| Compound | Symmetry | Case | Theory | Volume [Å³/atom] | measured |
|---|---|---|---|---|---|
| ε-TaN | P-62m, no. 189 | - | SevenNet-0 (machine-learned potential) | 12 | volume = 11.34 Å³/atom (diffraction) |
| α-Sn | - | - | PBE+D3(BJ) | 36 | volume = 34.19 Å³/atom (diffraction) |
| AlAs | - | -4.5% (110) biaxial strain | r2SCAN | 22 | unstrained AlAs (F-43m): volume = 22.67 Å³/atom (diffraction) |
| LuAlHfO5 | Amm2, no. 38 | - | MACE-MPA-0 (machine-learned potential) | 13 | - |